{"compound": "B5Bi2As2Sb", "space_group": "R3m", "method": "B1WC", "theoretical E_g (direct) [eV]": 1.276}
{"compound": "ordered PbS0.25Te0.75", "space_group": "C2/m", "method": "HSE06", "theoretical E_g (direct) [eV]": 1.135}
{"compound": "RbNaMgO2", "space_group": "C2/c", "method": "AM05", "theoretical E_g (direct) [eV]": 2.813}
{"compound": "T-yttrium niobate", "observed": "YNbO4 (monoclinic fergusonite, C2/c): band gap 4.55 eV (powder, UV-vis diffuse reflectance)", "method": "N12-SX", "theoretical E_g (direct) [eV]": 5.939}
{"compound": "NaIrSe2", "space_group": "R-3m", "method": "RS-DDH", "theoretical E_g (direct) [eV]": 1.502}
{"compound": "SrTiSi2O7", "space_group": "Cmcm", "system": "uniaxial strain ∥ [001]: +0.75%", "method": "evGW0@r2SCAN", "theoretical E_g (direct) [eV]": 7.680}
{"compound": "monoclinic zirconium molybdate", "space_group": "C2/c", "system": "uniaxial strain ∥ [100]: -2%", "method": "vdW-DF-cx", "theoretical E_g (direct) [eV]": 2.937}
{"compound": "MgBeZn2Te4", "space_group": "P3m1", "method": "r2SCAN+D3(BJ)-ATM", "theoretical E_g (direct) [eV]": 2.278}
{"compound": "MgZn2SSe2", "space_group": "P3m1", "system": "on the lattice of MgCd2SSe2", "method": "LAK", "theoretical E_g (direct) [eV]": 2.087}
{"compound": "Mg2Cd3S4Se", "space_group": "R3m", "system": "+0.75% (10-10) biaxial strain", "method": "HSE06", "theoretical E_g (direct) [eV]": 2.038, "energy difference ΔE with respect to the unstrained lattice [meV/atom]": 0.730, "average of the two in-plane principal stresses (tension taken as positive) [GPa]": 0.624}
{"compound": "Na2Sn2O5", "space_group": "C2/m", "method": "HSE06", "theoretical E_g (direct) [eV]": 2.826}
{"compound": "KBaP", "space_group": "F-43m", "method": "HSE06", "theoretical E_g (direct) [eV]": 2.034, "Voigt–Reuss–Hill shear modulus [GPa]": 13.02, "Young's modulus E in the Hill approximation [GPa]": 33.61, "elastic constant C11 [GPa]": 51.71, "elastic constant C12 [GPa]": 14.21, "elastic constant C44 [GPa]": 10.17}
{"compound": "gold(I) iodide", "space_group": "P-3m1", "method": "r2SCAN+D3(BJ)", "theoretical E_g (direct) [eV]": 0.794}
{"compound": "Mg2Mn2S3Te", "space_group": "Pm", "method": "PBEsol", "remark": "doubtful: the gap is so narrow that the bands may be crossed or inverted", "theoretical E_g (direct) [eV]": 0.359}
{"compound": "MgLiVO4", "space_group": "Cmcm", "system": "under 5 GPa pressure", "observed": "MgLiVO4 (Cmcm) at ambient pressure: band gap 3.43 eV (powder, UV-Vis diffuse reflectance)", "method": "HSE06", "theoretical E_g (direct) [eV]": 5.188}
{"compound": "CdInSbTe", "space_group": "R3m", "method": "HSE06", "theoretical E_g (direct) [eV]": 0.720}
{"compound": "ordered Ge0.5Si0.5O2", "space_group": "Cmmm", "system": "-1% (001) biaxial strain", "method": "HSEsol", "theoretical E_g (direct) [eV]": 5.341}
{"compound": "Cu2GaAlTe2Se2", "space_group": "C2", "method": "mBJ", "theoretical E_g (direct) [eV]": 1.211}
{"compound": "SnSi4", "space_group": "Imm2", "method": "PBE0", "theoretical E_g (direct) [eV]": 1.654}
{"compound": "half-Heusler HfPtGe", "space_group": "F-43m", "method": "LDA (VWN)", "remark": "doubtful: the result may owe much to the strain of another method's geometry", "theoretical E_g (direct) [eV]": 1.085}
{"compound": "Cu2InGaSe2Te2", "space_group": "C2", "system": "+1.5% biaxial strain in the (001) plane", "method": "r2SCAN", "theoretical E_g (direct) [eV]": 0.254}
{"compound": "C2H3AgClN", "space_group": "P21/m", "system": "at 3 GPa", "method": "GW (G0W0@r2SCAN)", "theoretical E_g (direct) [eV]": 5.235}
{"compound": "SiGe5", "space_group": "Imm2", "method": "HSEsol", "theoretical E_g (direct) [eV]": 1.434}
{"compound": "In4AlP4As", "space_group": "Imm2", "method": "r2SCAN", "theoretical E_g (direct) [eV]": 1.211}
{"compound": "Ag2CdGeS2Se2", "space_group": "Fmm2", "system": "on the lattice of Ag2CdSiS2Se2", "method": "optB86b-vdW", "theoretical E_g (direct) [eV]": 0.157}
{"compound": "Rb2KTeH", "space_group": "P4/mmm", "method": "mTASK", "theoretical E_g (direct) [eV]": 5.610}
{"compound": "ZnGa2GeN4", "space_group": "Pm", "system": "using the ZnAl2GeN4 cell parameters", "observed": "unstrained ZnGa2GeN4 (alloy, P63mc): band gap 3.02 eV", "method": "LC-ωPBE", "theoretical E_g (direct) [eV]": 8.021}
{"compound": "ordered In0.25Al0.75Sb", "space_group": "Pmm2", "system": "uniaxial strain ∥ [100]: +1.6%", "method": "PBE0", "theoretical E_g (direct) [eV]": 2.231}
{"compound": "MgAs2", "space_group": "I4122", "system": "+5.4% shear strain between [110] and [001]", "method": "DSH", "theoretical E_g (direct) [eV]": 1.501}
{"compound": "MgCaO2", "space_group": "R3m", "system": "under 4 GPa pressure", "method": "HSE06", "theoretical E_g (direct) [eV]": 5.036}
{"compound": "scrutinyite (lead dioxide)", "system": "+1% [100] uniaxial strain, lateral dimensions fixed", "method": "HSE06", "theoretical E_g (direct) [eV]": 0.296, "energy difference ΔE with respect to the unstrained lattice [meV/atom]": 0.898, "σ (uniaxial, tension positive) [GPa]": 2.049}
{"compound": "NaLuS2", "space_group": "R-3m", "system": "-3% biaxial strain in the (0001) plane", "method": "mBJ", "theoretical E_g (direct) [eV]": 4.075}